Task: estimate the DFT-LDA result for LaPt2GePb in Pmm2.
Answer: density of states within about 0.2 eV of the Fermi level 0.580 states/eV per atom

Q: What does r²SCAN give for AuInS2 in P3m1?
A: The density of states within about 0.2 eV of the Fermi level is 0.167 states/eV per atom and the mean Fermi velocity is 3.736 10⁵ m/s.

Task: estimate the GGA-PBEsol result for TiWCo6 in P-6m2.
Answer: density of states within about 0.2 eV of the Fermi level 0.948 states/eV per atom

Q: What does r²SCAN give for AgIn2 in I4/mmm (at p = 0.5 GPa)?
A: The density of states within about 0.2 eV of the Fermi level is 0.407 states/eV per atom and the mean Fermi velocity is 12.04 10⁵ m/s.

Q: What does optB88-vdW give for CPtSiSn in P3m1 (+1.5% (0001) biaxial strain)?
A: The density of states within about 0.2 eV of the Fermi level is 0.423 states/eV per atom, the energy relative to the unstrained cell is 3.864 meV/atom and the mean in-plane stress, positive in tension is 1.801 GPa.

Task: estimate the rSCAN result for HfMgSc2 in Pmm2 (at p = 8 GPa).
Answer: density of states within about 0.2 eV of the Fermi level 1.177 states/eV per atom

Task: estimate the GGA-PBEsol result for TiCr2Ge6 in C222 (-4.5% biaxial strain in the (001) plane, other dimensions held).
Answer: density of states within about 0.2 eV of the Fermi level 0.360 states/eV per atom, spin polarisation near the Fermi level -18.74 % and largest spin moment on one atom 0.978 μB

Q: What does GGA-PBE give for LaMnSi2 in Cmcm (+3.6% (100) biaxial strain)?
A: The density of states within about 0.2 eV of the Fermi level is 0.413 states/eV per atom, the spin polarisation near the Fermi level is -9.89 %, the largest spin moment on one atom is 2.038 μB, the energy relative to the unstrained cell is 24.54 meV/atom and the mean in-plane stress, positive in tension is 5.613 GPa.
When LaMnSi2 (Cmcm) is measured, the ordered moment is 2.07 μB (for Mn, give or take 0.19, at 2 K, by neutron diffraction, on a powder).